Simulation summary

Cd2Mg3ZnTe6 in P1, No. 1; DFT-PBEsol; formation energy: -0.6 eV per atom
TaVC in P31m, No. 157; SevenNet-0 (machine-learned potential); elastic constant C44: 70.18 GPa; Poisson's ratio (Hill average): 0.377; longitudinal speed of sound in a polycrystal: 5.435 km/s; transverse speed of sound in a polycrystal: 2.414 km/s; elastic Debye temperature: 347.5 K
Cu2GaAlS3Se in P1, No. 1; DFT-r2SCAN; density: 4.306 g/cm³; mean distance to the nearest neighbour: 2.294 Å; lattice constant a: 5.374 Å; lattice constant b: 5.385 Å; lattice constant c: 6.524 Å; mean distance from the Ga site to its 4 nearest neighbours: 2.326 Å
ZnSc2SeS3 in Cm, No. 8; SevenNet-0 (machine-learned potential); bulk modulus: 31 GPa
GaVO4 in Cmcm, No. 63; TASK; hole mass (harmonic mean over directions): 1.847 m_e
CrSbF6 in R-3, No. 148; DFT-HSE06 (remark: doubtful: it relaxed to a cell whose proportions differ from the given one's by over 8%); formation energy: -2.6 eV per atom
Mg2Zn3HgO6 in C2, No. 5; DFT-PBEsol; theoretical band gap: 0.4 eV
Co2Si in P-62m, No. 189; DFT-HSE06; density of states within about 0.2 eV of the Fermi level: 0.161 states/eV per atom; spin polarisation near the Fermi level: -23.18 %; largest spin moment on one atom: 1.484 μB
Sr3FeNb2O9 in P-3m1; DFT-r2SCAN; bulk modulus: 166 GPa
In5Ga2As3P4 in R3m, No. 160; DFT-PBEsol (remark: doubtful); lattice thermal conductivity along the c axis at 300 K: 12.93 W/(m K)
Hf2NbCN2 in I4/mmm, No. 139; PBEsol+DMFT; theoretical band gap: 0.0 eV
CrRh2 in C2/m; DFT-PBEsol; volume: 13 Å³ per atom
Ga3Al2PAs4 in R3m, -0.8% uniaxial strain along [11-20]; DFT-r2SCAN; volume: 22 Å³ per atom
K4IBrCl2F4 in Amm2, No. 38, (001) in-plane biaxial strain of -1.5%; ωB97X; theoretical band gap: 8.2 eV
A15 V3Ga, +1.8% [110]/[001] shear strain; DFT-r2SCAN (remark: without LO-TO splitting); highest zone-center phonon: 265 cm⁻¹
HfNbMo2 in Pm; DFT (LDA); density of states within about 0.2 eV of the Fermi level: 0.933 states/eV per atom; mean Fermi velocity: 4.683 10⁵ m/s
BeZn2Se3 in P3m1, No. 156; DFT-PBEsol; volume: 21 Å³ per atom
N in C2221, No. 20, 2 GPa; optB88-vdW (remark: without LO-TO splitting); highest zone-center phonon: 2433 cm⁻¹; vs measured: N2 (Pa-3) at ambient pressure: highest zone-centre phonon = 2328 cm⁻¹ (Raman)
Li2YBiTe4 in P2/m, No. 10; DFT-PBEsol; formation energy: -0.9 eV per atom
Nb in Fddd, No. 70, (010) in-plane biaxial strain of +0.75%; WC; density of states within about 0.2 eV of the Fermi level: 1.108 states/eV per atom; mean Fermi velocity: 5.574 10⁵ m/s
Sn4MgS5 in R-3m, No. 166; DFT-PBEsol; volume: 23 Å³ per atom
Ca2GaSbO6 in C2/m, No. 12; DFT-PBEsol; bulk modulus: 164 GPa
TiGeN2O in Cc; DFT-r2SCAN; lowest optical phonon at the zone centre (negative if imaginary): 135.2 cm⁻¹
BSiSbN4 in R3, No. 146; DFT-HSE06; theoretical band gap: 4.0 eV
CaO in P63/mmc, No. 194, (0001) in-plane biaxial strain of +1.5%; r2SCAN+D4; energy relative to the unstrained cell: 5.270 meV/atom; mean in-plane stress, positive in tension: 4.021 GPa
MgPbTi2O6 in Pmm2, No. 25; DFT-r2SCAN; density: 5.454 g/cm³; mean distance to the nearest neighbour: 1.925 Å; lattice constant a: 3.754 Å; lattice constant b: 7.532 Å; lattice constant c: 4.557 Å; mean distance from the Mg site to its 8 nearest neighbours: 2.487 Å
NbCoSi in P-62m, No. 189; DFT-r2SCAN; density: 7.510 g/cm³; mean distance to the nearest neighbour: 2.435 Å; lattice constant a: 6.155 Å; lattice constant c: 3.638 Å; mean distance from the Nb site to its 15 nearest neighbours: 2.853 Å
Zn3In3AsP2Te3 in Cm, No. 8; BLYP+D3; electron effective mass: 0.04 electron masses
FeCr2S4 in C2/m, No. 12, (001) in-plane biaxial strain of -1.6%; DFT-PBEsol (remark: without LO-TO splitting); highest zone-center phonon: 459 cm⁻¹; vs measured: unstrained FeCr2S4 (cubic spinel, Fd-3m): highest zone-centre phonon = 380 cm⁻¹ (single crystal, FIR reflectivity)
rhombohedral As2Te3, (0001) in-plane biaxial strain of +1.6%; r2SCAN+D3(BJ); lowest optical phonon at the zone centre (negative if imaginary): -49.30 cm⁻¹
In3N2P in I-4m2, No. 119; DFT-r2SCAN; formation energy: -0.1 eV per atom
Co2NiGa3 in P4/mmm; DFT-r2SCAN; lattice constant a: 2.777 Å; lattice constant c: 9.072 Å; density: 9.153 g/cm³; mean distance to the nearest neighbour: 2.472 Å; mean distance from Ni to its 14 nearest neighbours: 2.658 Å